Task: estimate the GGA-PBEsol result for Zn2CdMg2S5 in I-4m2 (+3% (001) biaxial strain).
Answer: lowest optical phonon at the zone centre (negative if imaginary) 49.44 cm⁻¹, mean electronic relative permittivity 5.295, long-wavelength refractive index (mean over directions) 2.301 and birefringence (extraordinary less ordinary index) -0.061

Task: estimate the GGA-PBEsol result for beta-BeO.
Answer: volume 7 Å³ per atom
Experimentally, BeO (P42/mnm) has a volume of 6.97 Å³/atom (diffraction).